DFT results

With LDA, we obtain for monoclinic Y4O3S3 (P2/m) (remark: doubtful: it includes the strain energy of another functional's geometry) a formation energy from the elements of -2.9 eV atom⁻¹.

With LDA, we obtain for monoclinic W3MoSe4Te4 (Pm) (remark: doubtful: it includes the strain energy of another functional's geometry) a formation energy from the elements of -0.4 eV atom⁻¹.

With MACE-MPA-0 (machine-learned potential), we obtain for orthorhombic Ga3RuC4 (Immm) a formation energy from the elements of 0.7 eV atom⁻¹.

With TPSS, we obtain for TaSi3C4 (P3m1) (remark: doubtful: it includes the strain energy of another functional's geometry) a formation energy from the elements of -0.1 eV atom⁻¹.

Calculations on HfZr2SnO8 (C222) with LDA (remark: doubtful: it includes the strain energy of another functional's geometry) yield a formation energy from the elements of -3.3 eV atom⁻¹.

With r2SCAN, we obtain for monoclinic ScGaO3 (C2/m) (remark: doubtful: it includes the strain energy of another functional's geometry) a formation energy from the elements of -2.9 eV atom⁻¹.

With PBE+D3(BJ), we obtain for a two-dimensional structure of BiSbI6 a formation energy from the elements of -0.6 eV atom⁻¹.

With PBE, we obtain for orthorhombic Cs2Pb2Cl3I3 (Pmm2) a formation energy from the elements of -1.3 eV atom⁻¹.

With PBE+D3(BJ), we obtain for monoclinic InAlSe3 (Cm) a formation energy from the elements of -0.6 eV atom⁻¹.

With vdW-DF-C09, we obtain for orthorhombic Rb2PbSnIBr5 (Pmmm) (remark: doubtful: it includes the strain energy of another functional's geometry) a formation energy from the elements of -1.5 eV atom⁻¹.

With PBE+D3(BJ), we obtain for monoclinic As4S3Te3 (C2/m) a formation energy from the elements of -0.1 eV atom⁻¹.

With r2SCAN, we obtain for Pt2SeTe3 (Pm) a formation energy from the elements of -0.4 eV atom⁻¹.

Calculations on orthorhombic Sr2Zr2O3Te3 (Pmmm) with SevenNet-0 (machine-learned potential) yield a formation energy from the elements of -1.8 eV atom⁻¹.

With r2SCAN, we obtain for triclinic Si6C4SnGe (P1) a formation energy from the elements of 0.3 eV atom⁻¹.

Calculations on cubic rhodium(IV) oxide (Fm-3m) with PBEsol (remark: doubtful) yield a formation energy from the elements of -0.7 eV atom⁻¹. As measured, RhO2 (P42/mnm) has a formation enthalpy of -245 kJ/mol (extrapolated from measurements at 850 to 1,050 K, at 298 K, from a solid-state electrochemical cell's emf).

With LDA, we obtain for cubic perovskite calcium metastannate (Pm-3m) a formation energy from the elements of -2.4 eV atom⁻¹.

With BLYP, we obtain for cubic MoHg6 (Fm-3m) (remark: doubtful: it includes the strain energy of another functional's geometry) a formation energy from the elements of 0.2 eV atom⁻¹.

Calculations on cubic NdMn4Bi12 (Im-3) with PBE yield a formation energy from the elements of 0.1 eV atom⁻¹.

Calculations on Cu2Sb-type manganese aluminum germanide with SevenNet-l3i5 (machine-learned potential) yield a formation energy from the elements of -0.2 eV atom⁻¹.

With PET-OMat-S (machine-learned potential), we obtain for Mg2TlIn (F-43m) a formation energy from the elements of 0.0 eV atom⁻¹.

With WC, we obtain for ZrSiC2 (P63mc) a formation energy from the elements of 0.0 eV atom⁻¹.

Calculations on tetragonal Cd4HgTe5 (I-4) with MACE-MPA-0 (machine-learned potential) yield a formation energy from the elements of -0.4 eV atom⁻¹.

With PBEsol, we obtain for cubic LaCu (Pm-3m) a formation energy from the elements of -0.1 eV atom⁻¹.

With r2SCAN+SOC, we obtain for cubic HfV3N4 (Pm-3m) (remark: doubtful: it includes the strain energy of another functional's geometry) a formation energy from the elements of -1.3 eV atom⁻¹.